At the WC level, orthorhombic BaCrSTe (Pmm2) shows a cell volume per atom of 28 Å³/atom.
At the LDA level, orthorhombic ordered InCl0.5I0.5 (Amm2) (+0.75% [010] uniaxial strain) shows a cell volume per atom of 30 Å³/atom.
According to PBEsol, monoclinic ordered PtGe0.125Si0.875 (Pm) (under biaxial strain of -3% in the (100) plane) has a cell volume per atom of 15 Å³/atom.
According to MACE-MPA-0 (machine-learned potential), In2PSb (P3m1) (+0.5% biaxial strain in the (11-20) plane) has a cell volume per atom of 31 Å³/atom.
According to GFN1-xTB (tight binding), 39R-carborundum (R3m) has a cell volume per atom of 11 Å³/atom. Experiment gives SiC (P3m1) a volume of 10.35 Å³/atom (diffraction).
According to EAM (force field), orthorhombic intermetallic TaW (Cmmm) (under biaxial strain of -3.6% in the (100) plane) has a cell volume per atom of 16 Å³/atom.
At the rev-vdW-DF2 level, TiSnS2Se2 (P3m1) shows a cell volume per atom of 23 Å³/atom.
At the r2SCAN level, hexagonal tantalum monocarbide (P63mc) shows a cell volume per atom of 14 Å³/atom. As measured, TaC (Fm-3m) has a volume of 11.04 Å³/atom (diffraction).
According to PBEsol, Ta4Nb2N3 (Cm) (+2% biaxial strain in the (001) plane) has a cell volume per atom of 13 Å³/atom.
According to PBE, C40 VSi2 (P6422) (-2.4% uniaxial strain along [11-20]) has a cell volume per atom of 13 Å³/atom. When unstrained VSi2 (P6422) is measured, the volume is 12.82 Å³/atom (diffraction).
At the PET-OMat-S (machine-learned potential) level, monoclinic TaNb2CN2 (C2) (under biaxial strain of +2.4% in the (100) plane) shows a cell volume per atom of 12 Å³/atom.
According to PBE+D3(BJ), trigonal lithium hexafluorostannate (P-31m) has a cell volume per atom of 11 Å³/atom.
At the GFN1-xTB (tight binding) level, GeSi2N4 (R3m) (at 8 GPa) shows a cell volume per atom of 9 Å³/atom.
At the PET-OMat-S (machine-learned potential) level, RbN2 (I4/mmm) shows a cell volume per atom of 23 Å³/atom.
According to GFN1-xTB (tight binding), rhombohedral HfGeSi4N8 (R3m) has a cell volume per atom of 10 Å³/atom.
At the PET-OMat-S (machine-learned potential) level, monoclinic ordered NiGe0.25Si0.75 (Pm) shows a cell volume per atom of 12 Å³/atom.
According to PBEsol, hexagonal niobium chromium selenide NbCrSe2 (P-6m2) (under biaxial strain of -2% in the (10-10) plane) (remark: not the ground state) has a cell volume per atom of 20 Å³/atom.
According to MACE-MPA-0 (machine-learned potential), monoclinic palladium nickel platinum germanide Pd2NiPtGe4 (Pm) has a cell volume per atom of 16 Å³/atom.
According to PBE, beta-cobalt metal has a cell volume per atom of 11 Å³/atom. Measurements on it find a volume of 11.13 Å³/atom (diffraction).
At the CHGNet 0.3.0 (machine-learned potential) level, monoclinic intermetallic FeNi4 (C2/m) (-0.8% [100] uniaxial strain) shows a cell volume per atom of 11 Å³/atom.
According to PBEsol, trigonal lithium fluoride Li2F (P-3m1) has a cell volume per atom of 12 Å³/atom.
At the PET-MAD-S 1.6+D3(BJ) (machine-learned potential) level, rhombohedral PbSiP2 (R3m) (under biaxial strain of +1.6% in the (0001) plane) shows a cell volume per atom of 27 Å³/atom.
According to PBEsol, orthorhombic ordered Hf0.5Zr0.5O2 (Cmmm) has a cell volume per atom of 13 Å³/atom.
At the PBEsol level, monoclinic intermetallic Nb2WMo2 (C2/m) (+1.2% [010] uniaxial strain) shows a cell volume per atom of 16 Å³/atom.